DFT (PBEsol) gives tetragonal intermetallic Rh3Sn [I4/mmm] (-2% equibiaxial strain in (100)) (remark: without LO-TO splitting) a highest optical phonon frequency at Γ of 239 cm-1.

PET-OMat-S (machine-learned potential) predicts that tetragonal Zr2Pd2AlSb (zirconium palladium aluminum antimonide) [I-42d] (remark: without LO-TO splitting) has a highest optical phonon frequency at Γ of 285 cm-1.

rVV10 predicts that Ge2STeSe2 [Cm] (on the lattice of Si2STeSe2) (remark: without LO-TO splitting) has a highest optical phonon frequency at Γ of 372 cm-1.

MACE-MPA-0 (machine-learned potential) gives tetragonal ordered Cd0.5Zn0.5Se0.25Te0.75 [P-4m2] (remark: without LO-TO splitting) a highest optical phonon frequency at Γ of 190 cm-1.

r2SCAN meta-GGA predicts that tetragonal intermetallic Hf3Ir2Cu [P4/mmm] (remark: without LO-TO splitting) has a highest optical phonon frequency at Γ of 164 cm-1.

rVV10 predicts that monoclinic BrGaI2 [C2/m] (remark: without LO-TO splitting) has a highest optical phonon frequency at Γ of 258 cm-1.

GAM predicts that rhombohedral ordered Ga0.75Al0.25As0.75Sb0.25 [R3m] ([0001]–[1-100] shear strain: +2.4%) (remark: without LO-TO splitting) has a highest optical phonon frequency at Γ of 313 cm-1.

r2SCAN meta-GGA predicts that orthorhombic ordered Cd0.5Mg0.5S0.75Se0.25 [Amm2] (remark: without LO-TO splitting) has a highest optical phonon frequency at Γ of 334 cm-1.

EAM (force field) gives L21 AlCu2Ti (uniaxially strained by +3% along [110], zero transverse strain) (remark: without LO-TO splitting) a highest optical phonon frequency at Γ of 245 cm-1.

WC gives cubic intermetallic Cu2In [Fd-3m] (remark: without LO-TO splitting) a highest optical phonon frequency at Γ of 319 cm-1.

DFT (PBEsol) predicts that orthorhombic CrB4 (chromium boride) [Immm] (+1.6% biaxial strain in (001), no Poisson relaxation) (remark: without LO-TO splitting) has a highest optical phonon frequency at Γ of 941 cm-1.

CHGNet 0.3.0 (machine-learned potential) predicts that A15 V3Sn [Pm-3n] (+1% biaxial strain in the (001) plane, other dimensions held) (remark: without LO-TO splitting) has a highest optical phonon frequency at Γ of 190 cm-1.

PBEsol+D4 predicts that rock-salt ZnO [Fm-3m] (-1% uniaxial strain along [111]) (remark: without LO-TO splitting) has a highest optical phonon frequency at Γ of 248 cm-1. Experimentally, unstrained ZnO (P63mc) has a highest zone-centre phonon of 551.7 cm⁻¹ (single crystal, 10 K, inelastic neutron scattering).

revPBE0 predicts that rhombohedral BaVF6 (barium vanadium fluoride) [R-3m] (remark: without LO-TO splitting) has a highest optical phonon frequency at Γ of 622 cm-1.

DFT (PBEsol) predicts that monoclinic intermetallic AgInSn [Cm] (remark: without LO-TO splitting) has a highest optical phonon frequency at Γ of 112 cm-1.

PET-OMat-S (machine-learned potential) gives Ta3Zn [Pm-3n] (remark: without LO-TO splitting) a highest optical phonon frequency at Γ of 226 cm-1.

HSE06 hybrid DFT predicts that Li2MgZnAs2 [P-4m2] (remark: without LO-TO splitting) has a highest optical phonon frequency at Γ of 408 cm-1.

DFT-LDA predicts that hexagonal BCCs [P-6m2] (remark: without LO-TO splitting) has a highest optical phonon frequency at Γ of 780 cm-1.

PET-OMAD-S (machine-learned potential) predicts that tetragonal BeAg2SnTe4 (beryllium silver tin telluride) [I-42m] ([100]–[001] shear strain: +2.25%) (remark: without LO-TO splitting) has a highest optical phonon frequency at Γ of 457 cm-1.

r2SCAN meta-GGA predicts that tetragonal intermetallic MgTaCo2 [P4/mmm] (-0.8% equibiaxial strain in (001)) (remark: without LO-TO splitting) has a highest optical phonon frequency at Γ of 298 cm-1.

DFT (PBEsol) predicts that cubic intermetallic WMn2 [Fd-3m] (remark: without LO-TO splitting) has a highest optical phonon frequency at Γ of 324 cm-1.

DFT (PBEsol) predicts that tetragonal AuCdCuGeTe4 [I-4] (remark: without LO-TO splitting) has a highest optical phonon frequency at Γ of 212 cm-1.

r2SCAN meta-GGA predicts that orthorhombic Co3Sn2Ge2 (cobalt tin germanide) [Immm] (remark: without LO-TO splitting) has a highest optical phonon frequency at Γ of 253 cm-1.

r2SCAN meta-GGA gives NiSn4 [I4/mmm] (remark: without LO-TO splitting) a highest optical phonon frequency at Γ of 171 cm-1.

vdW-DF3-opt2 gives cubic intermetallic Ca4Ru [Pm-3m] (remark: without LO-TO splitting) a highest optical phonon frequency at Γ of 207 cm-1.

DFT-LDA gives KBaSF [P4/nmm] (remark: without LO-TO splitting) a highest optical phonon frequency at Γ of 311 cm-1.

r2SCAN meta-GGA gives tetragonal In3NaSb2Te2 [P-4m2] (remark: without LO-TO splitting) a highest optical phonon frequency at Γ of 189 cm-1.

HSE06 hybrid DFT predicts that trigonal CsKPdC2 (cesium potassium palladium carbide) [P3m1] (at the lattice parameters of RbKPdC2) (remark: without LO-TO splitting) has a highest optical phonon frequency at Γ of 1930 cm-1.

HSE06 hybrid DFT predicts that trigonal intermetallic SrMgCu2Zn2 [P-3m1] (at the lattice parameters of SrMgAu2Zn2) (remark: without LO-TO splitting) has a highest optical phonon frequency at Γ of 212 cm-1.

DFT (PBEsol) predicts that tetragonal TiO2 (titanium oxide) [I-4] (at the lattice parameters of GeO2) (remark: without LO-TO splitting) has a highest optical phonon frequency at Γ of 946 cm-1. In the lab, unstrained TiO2 (rutile, P42/mnm) shows a highest zone-centre phonon of 826 cm⁻¹ (B2g, highest Raman-active mode).

DFT (PBEsol) gives orthorhombic ScIn2N3 (scandium indium nitride) [Immm] (remark: without LO-TO splitting) a highest optical phonon frequency at Γ of 519 cm-1.

PET-OMat-S (machine-learned potential) predicts that orthorhombic ordered Al1.5Ga0.5SbBi [Fmm2] (uniaxially strained by -3% along [010], zero transverse strain) (remark: without LO-TO splitting) has a highest optical phonon frequency at Γ of 315 cm-1.